Computed values

Within PBEsol, Al$_4$Ga$_2$As$_3$Sb$_3$ (No. 8) (+0.75% (100) biaxial strain) is found to have a CBM effective mass of 0.06 m₀.
Within PBEsol, B$_3$NPAs (No. 156) (remark: doubtful: the gap is so narrow that the bands may be inverted) is found to have a CBM effective mass of 0.32 m₀.
Within LAK, ordered PbSe$_{0.2}$Te$_{0.8}$ (No. 166) (-1.5% uniaxial strain parallel to [11$\bar{2}$0]) is found to have a CBM effective mass of 0.16 m₀.
Within PBEsol, Ge2STe (Cm) (+1.2% uniaxial strain along [100]) is found to have a CBM effective mass of 0.15 m₀.
BaFCl (No. 129) (-1.5% biaxial strain parallel to (100), zero out-of-plane strain) was studied in PBEsol, where its CBM effective mass equals 0.53 m₀.
cubic calcium metastannate was studied in PBEsol, where its CBM effective mass equals 0.22 m₀.
Sn$_3$Sr$_2$BaO$_9$ (No. 123) (+3% (001) biaxial strain) was studied in PBE, where its CBM effective mass equals 0.13 m₀.
Within PBE, TaPb$_2$ScO$_6$ (No. 25) (Pmm2 ordered phase, 67% dissimilar pairs) is found to have a CBM effective mass of 0.31 m₀.
Within PBE, TiMg$_2$GeO$_6$ (No. 146) (+1% (0001) biaxial strain) is found to have a CBM effective mass of 1.33 m₀.
Within r²SCAN+D3(BJ), Y$_3$Sc$_4$N$_7$ (No. 12) (remark: doubtful) is found to have a CBM effective mass of 0.22 m₀.
Experiment gives unstrained SiC (15R, R3m) an electron mass of 1 m_e. Within PBEsol, 15R-SiC (R3m) (+0.75% shear strain between [0001] and [11-20]) (remark: doubtful) is found to have a CBM effective mass of 0.35 m₀.
Within PBE, rutile zinc(II) fluoride (No. 136) is found to have a CBM effective mass of 0.43 m₀.
ordered Zr$_{0.25}$Ti$_{0.75}$O$_2$ (No. 8) (+1.6% (100) biaxial strain) was studied in GFN1-xTB (tight binding) (remark: doubtful), where its CBM effective mass equals 3.45 m₀.
In experiments on GaN (P63mc), the electron mass is 0.22 m_e (300 K, experimental literature value). Within PBEsol, wurtzite GaN (P63mc) is found to have a CBM effective mass of 0.15 m₀.
Within PBE, FeCsS$_2$ (No. 71) (+0.5% uniaxial strain parallel to [010]) (remark: doubtful: it relaxed to a cell whose proportions differ from the given one's by over 8%) is found to have a CBM effective mass of 3.08 m₀.
MoWSe$_2$Te$_2$ (No. 156) was studied in PBE, where its CBM effective mass equals 0.46 m₀.
A sheet of NbMo2ReS8 (+1% biaxial strain in its plane) was studied in PBEsol, where its CBM effective mass equals 0.60 m₀.
Within PBE, CaHfTa2O8 (P2) (-2.4% uniaxial strain along [001]) (remark: doubtful) is found to have a CBM effective mass of 1.62 m₀.
Within r²SCAN+D3(BJ), magnesium aluminium oxide spinel is found to have a CBM effective mass of 0.39 m₀.
GaSc$_3$YN$_5$ (No. 160) was studied in r²SCAN, where its CBM effective mass equals 0.33 m₀.
Within r²SCAN, Al$_2$LuLaO$_6$ (No. 125) is found to have a CBM effective mass of 0.64 m₀.
Within PBEsol, BiNaTe$_2$ (No. 43) is found to have a CBM effective mass of 0.10 m₀.
Hf$_2$SrBaO$_6$ (No. 123) (-2.4% uniaxial strain parallel to [001]) was studied in rev-vdW-DF2, where its CBM effective mass equals 0.45 m₀.
Within r²SCAN+D4, a sheet of Sb2Se2Te (+1.5% uniaxial strain in its plane, at right angles to a shortest lattice vector) is found to have a CBM effective mass of 0.12 m₀.